First-principles data

- Zn4P2BrCl (I-4): PBEsol+D3(BJ) effective mass of electrons 0.17 m_0
- (110) MnFeNi2 surface (Pmmm), 8.1 Å slab: PBEsol (remark: not the ground state) calculated E_gap 0.00 eV
- (100) BeGeN2 surface (Pna2_1), 10.3 Å slab: HSE06 calculated E_gap 2.65 eV [lab value: bulk BeGeN2 (Pmc21): band gap = 4.9 eV (powder, diffuse reflectance)]
- (11-20) Ta2WMoP4 surface (P-6m2), 8.1 Å slab: LDA calculated E_gap 0.00 eV